Calculated properties

Task: estimate the LDA result for the Ni (111) surface (t_film = 9.9 Å).
Answer: work function 5.52 eV
As measured, it has a work function of 5.2 eV ((111) face).

Q: What does PBEsol give for the monoclinic TiNbSi₄ (010) surface (P2₁/m) (t_film = 3.6 Å)?
A: The surface energy is 1.87 J/m².

Q: What does SevenNet-0+D3(BJ) (machine-learned potential) give for the (110) surface of Cs2TiCl4Br2 (Imm2) (12.0 Å film)?
A: The surface energy is 0.14 J/m².

Task: estimate the PBE result for trigonal GaAlInH₉ (P3m1).
Answer: density of states within about 0.4 eV of the Fermi level 0.085 states/eV per atom

Task: estimate the r2SCAN result for monoclinic HfZr₄C₂N₃ (Cm).
Answer: density of states within about 0.4 eV of the Fermi level 0.237 states/eV per atom

Q: What does PBE give for a 2D form of orthorhombic Ge₂NCl (Pmn2₁) (thickness of 2 layers)?
A: The electron affinity is 4.38 eV.

Task: estimate the PBE result for orthorhombic HfZrS₄ (Imma).
Answer: density 4.661 g/cm³, mean distance to the nearest neighbour 2.557 Å, lattice constant a 7.339 Å, lattice constant b 7.410 Å, lattice constant c 10.43 Å and mean distance from Zr to its 6 nearest neighbours 2.577 Å

Q: What does HSE03 give for B substituting for Si in GeSiN2O (P21) (16.7% B)?
A: The calculated widest gap near the Fermi level is 4.090 eV, the calculated gap between filled and empty levels is 0.577 eV, the net spin moment of the cell is 1 μB and the largest spin moment on one atom is 0.413 μB.

Task: estimate the optB88-vdW result for a (100) film of IrPtSi2 (about 7 Å thick (on the ordered crystal's own axes), with Ni for the outermost Ir).
Answer: calculated band gap 0.00 eV

Task: estimate the HSE06@PBE result for SbSI (Pnma).
Answer: calculated widest gap near the Fermi level 2.276 eV and calculated gap between filled and empty levels 2.276 eV
When SbSI (Pnma) is measured, the optical gap is 1.95 eV (paraelectric, 300 K, optical absorption edge).

Q: What does PBEsol give for a Lu-for-Y substitution in monoclinic YGe₃ (C2/c) (substitution level 1/8)?
A: The substitution energy is 0.29 eV.

Task: estimate the SevenNet-0 (machine-learned potential) result for a 2D form of Mo₂TeSe₃ (remark: doubtful).
Answer: energy of mixing from MoTe2 and MoSe2 as such sheets -4.260 meV/atom

Q: What does r²SCAN+D3(BJ) give for a Hg-for-Ga substitution (site 1 of 3) in rhombohedral Ga₃AlO₆ (R3) (substitution level 1/12)?
A: The calculated widest gap near the Fermi level is 2.908 eV and the calculated gap between filled and empty levels is 0.000 eV.
Experimentally, Al0.5Ga1.5O3 (alloy, monoclinic beta, C2/m) has a band gap of 5.15 eV (film, XPS energy loss onset).

Q: What does r2SCAN give for rhombohedral In₂S₃ (R3̄c)?
A: The shear modulus (Hill average) is 27.58 GPa, the Young's modulus (Hill average) is 74.49 GPa, the elastic constant C11 is 131.7 GPa, the elastic constant C12 is 74.10 GPa, the elastic constant C13 is 54.68 GPa and the elastic constant C33 is 121.2 GPa.

Q: What does SevenNet-l3i5 (machine-learned potential) give for monoclinic Ge₃Sn₂Si₃ (Cm)?
A: The shear modulus (Hill average) is 27.36 GPa, the Young's modulus (Hill average) is 71.69 GPa, the highest zone-centre vibration of the computed cell is 414.5 cm⁻¹ and the energy of mixing from Ge3Si5 and Ge3Sn5 in the Cm structure is 65.64 meV/atom.

Task: estimate the PBEsol result for the (100) surface of Ga2NP (Pmn21) (3.5 Å film).
Answer: electron affinity 3.03 eV

Q: What does rev-vdW-DF2 give for a 2D form of monoclinic HfSnSe₂Te₂ (Pm) (1 monolayer) (remark: doubtful)?
A: The density of states within about 0.2 eV of the Fermi level is 0.248 states/eV per atom.

Q: What does PBEsol give for orthorhombic MnCoSi (Pnma)?
A: The density of states within about 0.4 eV of the Fermi level is 0.736 states/eV per atom, the spin polarisation near the Fermi level is -17.90 % and the largest spin moment on one atom is 2.651 μB.
Measurements on it find an ordered moment of 3 μB (TiNiSi type, for Mn, approximate).

Q: What does LDA give for the trigonal CrMoCN (112̄0) surface (P3m1) (t_film = 8.4 Å) (remark: doubtful)?
A: The work function is 4.66 eV.

Task: estimate the PBEsol result for chalcopyrite MgSiN2 (I-42d).
Answer: volume 10.6 Å³ per atom

Task: estimate the PBE+D3(BJ) result for a sheet of In5GaSe5S (Cm) (2 layers).
Answer: calculated smallest direct gap 1.230 eV

Task: estimate the PBE+D3(BJ) result for cubic Si₃As₄ (P4̄3m).
Answer: longitudinal speed of sound in a polycrystal 5.303 km/s, transverse speed of sound in a polycrystal 3.146 km/s and elastic Debye temperature 375.4 K

Task: estimate the RPBE+D3(BJ) result for a sheet of tetradymite-type Sb2SeTe2 (R-3m) (2 layers).
Answer: ionization potential 4.70 eV

Task: estimate the PBE result for the delta-WN (112̄0) surface (t_film = 4.3 Å).
Answer: surface energy 1.91 J/m²